First-principles data

Calculations on gallium aluminum arsenide (GaAlAs2) in P3m1 with DFT-PBE yield a m_h* (harmonic average over directions) of 0.145 mₑ.

Calculations on Al5P3As2 in R3m with r2SCAN+D4 yield a conduction-band effective mass of 0.32 mₑ.

Calculations on β-Mo2N with DFT-r2SCAN yield a D(E) averaged from about 0.2 eV below to about 0.2 eV above E_F of 0.670 states/eV per atom.

Calculations on Al4SbN3 in Cm with r2SCAN+D4 yield a formation energy per atom of -0.84 eV/atom.

Calculations on α-Ga2O3 in R-3c (-1.2% biaxial strain parallel to (0001)) with DFT-PBEsol yield an energy relative to the unstrained structure of 4.122 meV/atom and a ⟨σ_∥⟩ (tension positive) of -5.726 GPa.

With TPSS, we obtain for CoNiSi2 in Pmm2 a D(E) averaged from about 0.2 eV below to about 0.2 eV above E_F of 0.308 states/eV per atom, a mean Fermi velocity ⟨v_F⟩ of 4.506 10⁵ m/s, a spin polarization ratio near the Fermi energy of -22.06 % and a largest atomic spin magnetic moment of 0.382 μB.

With MACE-MPA-0 (machine-learned potential), we obtain for CrMoN2 in P3m1 (P3m1 order with 19% unlike pairs) a volume of 9.2 Å³/atom.

With DFT-PBE, we obtain for tantalum tungsten selenide (TaWSe4) in P-6m2 a D(E) averaged from about 0.2 eV below to about 0.2 eV above E_F of 0.444 states/eV per atom.

Calculations on Mg5Pb intermetallic in R32 with DFT-r2SCAN yield a volume of 23.3 Å³/atom.

When W (Im-3m) is measured, the volume is 15.85 Å³/atom (diffraction). Calculations on W in Im-3m with PET-OMat-S (machine-learned potential) yield a volume of 16.2 Å³/atom.

In the lab, ReSTe (F-43m) shows a volume of 21.11 Å³/atom (296 K, diffraction). Calculations on ReSTe in P-6m2 with rev-vdW-DF2 yield a volume of 21.1 Å³/atom.

Calculations on GeTiO4 in P-4m2 with rigid-ion Morse (force field) (remark: doubtful: it relaxed to a cell whose proportions differ from the given one's by over 8%) yield a volume of 11.0 Å³/atom.

Calculations on SiGe5N8 in I-4 (-0.75% biaxial strain parallel to (001)) with LAK yield a calculated energy band gap of 3.06 eV.

Calculations on ScAlN2 in P4/mmm with DFT-r2SCAN (remark: without LO-TO splitting) yield a maximum zone-center phonon frequency (no LO-TO splitting) of 654 cm-1.

With PET-OMAD-S (machine-learned potential), we obtain for 4H-BaRuO3 in P63/mmc (+1.5% biaxial strain in the (0001) plane) an energy relative to the unstrained structure of 4.276 meV/atom and a ⟨σ_∥⟩ (tension positive) of 3.337 GPa.

Calculations on tantalum silicide (Ta3Si) in Pm-3n (in the unit cell of V3Si) with PET-OMat-S (machine-learned potential) (remark: without LO-TO splitting) yield a maximum zone-center phonon frequency (no LO-TO splitting) of 418 cm-1.